We ran PBE+D3 on Ge on the Ga site in tetragonal silver gallium sulfide (on 1 of 8 sublattice sites) (remark: doubtful: it includes the strain energy of another functional's geometry) and found that its energy of substitution is 1.91 eV.
When Li2TiSiO5 (space group P4/nmm) is calculated with DFT-PBEsol, the average high-frequency dielectric constant is 3.595, the directionally averaged long-wavelength refractive index is 1.896 and the extraordinary minus ordinary refractive index is -0.061.
When Al₂PAs (space group #160) is calculated with GFN1-xTB (tight binding), the V/N is 21.4 Å³ per atom.
We ran DFT-r2SCAN on LaYPt₄Si₄ (space group #65) and found that its DOS within ~0.4 eV of EF is 0.339 states/eV per atom.
When the (10-10) surface of D019 MoCo3 (space group P63/mmc) (4.4 Å film) is calculated with r2SCAN+rVV10 (remark: doubtful), the DOS within ~0.2 eV of EF is 0.837 states/eV per atom, the degree of spin polarisation around EF is -44.11 % and the largest local spin magnetic moment μ_spin is 1.891 μB.
We ran PBEsol+D3(BJ) on AlInO3 (space group R3c) and found that its harmonic mean of the directional hole effective masses is 2.906 m_e, its Hill-averaged shear modulus GH is 106.2 GPa, its Young's modulus (Voigt–Reuss–Hill average) is 265.6 GPa, its highest zone-center phonon frequency of the computed cell is 705.3 cm-1, its energy of mixing ΔE_mix (reference states: In₂O₃ and Al₂O₃, both in space group R3̄c) is 14.59 meV/atom and its Poisson's ratio (Hill) is 0.251.
As measured, GeBi2Te4 (R-3m) has a band gap of 0.2 eV. When GeBi2Te4 (space group R-3m) is calculated with SCAN, the theoretical energy band gap is 0.55 eV.
Experiment gives ZnSe (F-43m) an electron affinity of 4.06 eV. We ran HSE06+D3(BJ) on wurtzite zinc selenide(101̄0) surface (slab thickness = 10.5 Å) and found that its E_vac − E_CBM is 3.62 eV.
When a neutral O interstitial in NaAg2 (space group Fd-3m) (24-atom cell) is calculated with PBE+D3(BJ), the DOS within ~0.4 eV of EF is 0.275 states/eV per atom.
We ran optB86b-vdW on a (11-20) film of Ti (about 7 Å thick, with Ta for the outermost Ti) and found that its E_vac − EF is 4.04 eV.
When AlGa3Te2Se2 (space group Cm) is calculated with PBE+D4 (remark: doubtful: it includes the strain energy of another functional's geometry), the E_f is -0.41 eV/atom.
In the lab, bulk Ge2SSe (alloy, Pnma) shows a smallest direct gap of 1.38 eV (polarised absorption and photoreflectance). When Ge₂SSe(010) surface (space group #8) (slab thickness = 7.7 Å) is calculated with DFT-PBEsol, the theoretical minimum vertical band gap is 0.890 eV.
We ran PBE+D3(BJ) on the neutral H interstitial in Ga₈Se₇S (space group #156) (48-atom simulation cell) and found that its maximum displacement of a host atom from its unrelaxed position is 0.499 Å.
We ran PBE0@PBE on the (11-20) surface of CuPt-ordered Ga2PAs (space group R3m) (6.0 Å film) and found that its ionization potential is 5.93 eV.
We ran PBE+D3(BJ) on a 2D sheet of tetradymite-type Sb₂SeTe₂ (N = 2 layers) and found that its E_vac − E_CBM is 4.34 eV.
When PbSiC₂ (space group #156) is calculated with DFT-r2SCAN, the V/N is 14.1 Å³ per atom.
When N on the O site (next to 2 Fe) in Sr₂FeO₃Cl (space group #129) (with 8.33% nitrogen) is calculated with DFT-PBEsol (remark: doubtful), the DOS within ~0.4 eV of EF is 0.304 states/eV per atom and the degree of spin polarisation around EF is -35.21 %.
We ran DFT-PBEsol on a (100) slab of niobium arsenide (NbAs) (space group #109) (slab thickness = 8.6 Å) and found that its E_vac − EF is 4.67 eV.
When Al on the Sn site in TiSnSe₄ (space group #156) (on 1 of 4 sublattice sites) is calculated with vdW-DF-cx, the theoretical energy gap between occupied and unoccupied states is 0.000 eV.
When Ga₂B₃N₂P₃ (space group #8) is calculated with DFT (LDA), the crystallographic density Dx is 4.114 g cm⁻³, the average nearest-neighbor distance ⟨dNN⟩ is 1.770 Å, the cell parameter a is 18.82 Å, the b lattice parameter is 3.021 Å, the lattice constant c is 4.247 Å and the lattice angle β of the conventional cell is 101.7 °.
When CsScBr₂Cl (space group #123) is calculated with DFT-PBEsol, the DOS within ~0.4 eV of EF is 0.523 states/eV per atom, the Hill-averaged shear modulus GH is 18.67 GPa, the Young's modulus (Voigt–Reuss–Hill average) is 47.45 GPa and the highest zone-center phonon frequency of the computed cell is 300.1 cm-1.
We ran PET-OMat-S+D3(BJ) (machine-learned potential) on a 2D sheet of BiSbTe₃ (space group #11) (N = 2 layers) and found that its cleavage energy is 0.40 J/m^2.
When InGaSb₂ (space group #115) is calculated with DFT-r2SCAN, the theoretical energy gap between occupied and unoccupied states is 0.068 eV.
We ran DFT-PBEsol on baddeleyite-type TaNO(010) surface (slab thickness = 5.0 Å) and found that its surface energy per unit area is 3.26 J/m^2.